Computed values

Within MACE-MPA-0 (machine-learned potential), TiMnSe8 in P422 is found to have an elastic stiffness coefficient c44 of 10.61 GPa, a polycrystalline Poisson's ratio ν (Hill average) of 0.248, an aggregate compressional wave velocity V_P of 3.054 km/s, a speed of sound (shear waves, polycrystal) of 1.768 km/s and a θ_D from elastic constants of 205.1 K.
C8H8BrNTe2 in P21 was studied in HSE06+D3(BJ) (remark: doubtful: it includes the strain energy of another functional's geometry), where its enthalpy of formation equals 0.1 eV/atom.
Within hybrid DFT (HSE06), Ti3Pt in Cmcm (remark: doubtful: it relaxed to a cell whose proportions differ from the given one's by over 8%) is found to have a computed band gap E_g of 0.0 eV. As measured, Ti3Pt (Pm-3n) has a band gap of 0 eV (a metal, no gap).
Al2Te2S3 in C2/m (at the lattice parameters of Ga2Te2S3) was studied in TASK (remark: doubtful), where its effective mass of electrons equals 0.72 m_0.